Simulation summary

Q: What does r²SCAN give for Nb3W (No. 67)?
A: The incompressibility is 200 GPa.

Task: estimate the r2SCAN+rVV10 result for As2O2S (No. 1).
Answer: incompressibility 19 GPa

Q: What does r2SCAN+rVV10 give for orpiment (As2S3) (P21/c)?
A: The incompressibility is 21 GPa.
Measurements on it find a bulk modulus of 13.3 GPa (monoclinic alpha (orpiment), 300 K, high-pressure powder XRD).

Task: estimate the r²SCAN result for Ge31Si (No. 115).
Answer: incompressibility 72 GPa

Task: estimate the r²SCAN result for Cs2Cu5NiSe6 (P-4m2).
Answer: incompressibility 58 GPa

Q: What does r²SCAN give for lead molybdate (No. 141)?
A: The incompressibility is 69 GPa.
Experimentally, PbMoO4 (scheelite, I41/a) has a bulk modulus of 64 GPa (298 K, isothermal, K' fixed at 4, high-pressure X-ray diffraction).

Q: What does r²SCAN give for Co4Cr2O9 (No. 165)?
A: The incompressibility is 261 GPa.

Task: estimate the r2SCAN+rVV10 result for KInBr2 (No. 11).
Answer: incompressibility 13 GPa

Q: What does r2SCAN+rVV10 give for CuGeAsTe (No. 160)?
A: The incompressibility is 66 GPa.

Q: What does r²SCAN give for Ba3LaAlGeO8 (No. 4)?
A: The incompressibility is 80 GPa.

Q: What does r²SCAN give for Zr3TaO3NS4 (No. 12)?
A: The incompressibility is 37 GPa.

Q: What does r²SCAN give for vanadium nitride (No. 194)?
A: The incompressibility is 348 GPa.
In experiments on VN (Fm-3m), the bulk modulus is 267.7 GPa (film, from elastic constants measured by line-focus acoustic microscopy).